| Formula | Symmetry | System | Functional | Remark | Static dielectric constant | experiment |
|---|---|---|---|---|---|---|
| Cu2GaScS4 | I-42m, tetragonal | - | r²SCAN | - | 10.3 | - |
| Cs2TlTaSe4 | I-42m, tetragonal | - | r²SCAN | - | 10.4 | - |
| Ba2CdC3N6 | C2/m, monoclinic | - | PBEsol | - | 11.1 | - |
| MgZrIrIn | F-43m, cubic | +3% [110] uniaxial strain, lateral dimensions fixed | r²SCAN | - | 39.2 | - |
| LiF | P6_3/mmc, hexagonal | - | r2SCAN+D3(BJ)-ATM | - | 5.8 | LiF (Fm-3m): static permittivity = 9.27 (293 K, at 1 MHz) |
| MgZnGeS4 | I-4, tetragonal | +2.4% axial strain in the [110] direction | r²SCAN | - | 8.0 | - |
| AgInS2 | C2/m | - | r²SCAN | - | 10.0 | - |
| In2Si2O7 | C2/m | - | r²SCAN | - | 8.7 | - |
| Na3AgO2 | Ibam | - | PBEsol | - | 7.6 | - |
| RbCdIrBr4Cl2 | C2, monoclinic | biaxial ε_∥ = +1.2%, (100) plane | PBEsol | - | 6.5 | - |
| SrCa4O5 | C2/m, monoclinic | biaxial ε_∥ = -1.6%, (001) plane | PBEsol | - | 16.8 | - |
| Rb3Sc2AlSb3H3 | R3 | - | PBEsol | - | 10.6 | - |
| InGa2P3 | Cmc2_1, orthorhombic | biaxial ε_∥ = +2.4%, (100) plane | r²SCAN | doubtful | 12.2 | - |
| R-Nb2O5 | - | -1% axial strain in the [001] direction | r²SCAN | - | 25.8 | unstrained Nb2O5 (amorphous): static permittivity = 40 |
| YAgSSe | P2_1, monoclinic | - | r²SCAN | - | 17.1 | - |
| NaSrAlH6 | F-43m, cubic | sheared by +1.5% between the [001] and [110] axes | PBEsol | - | 11.2 | - |
| MgS2 | Pa-3, cubic | - | r2SCAN+D3(BJ)-ATM | - | 8.4 | - |
| BaSiO3 | R-3m | -3% uniaxial strain along [1-100] | r2SCAN+D4 | - | 19.8 | unstrained BaSiO3 (P212121): static permittivity = 11.1 (polycrystal, 92.4% dense, Hakki-Coleman resonator) |
| rhombohedral BaTiO3 | R3m, rhombohedral | biaxial ε_∥ = -1.6%, (11-20) plane | PBEsol | - | 272.5 | unstrained BaTiO3 (trigonal perovskite, R3m): static permittivity = 500 (173 to 203 K, approximate, below 100 MHz) |
| AlGaSb2O8 | P2 | -1% biaxial strain in the (001) plane | PBEsol | - | 12.4 | - |
| Al2Se5 | I4/m, tetragonal | - | r2SCAN+D4 | - | 21.5 | - |
| CsInS2 | C2/c | - | r²SCAN | - | 8.2 | - |
| Cd2ZnSeTe2 | Cm, monoclinic | - | PBEsol | doubtful | 11.9 | - |
| Mg2TaN3 | Cmc2_1, orthorhombic | - | PBEsol | - | 9.8 | - |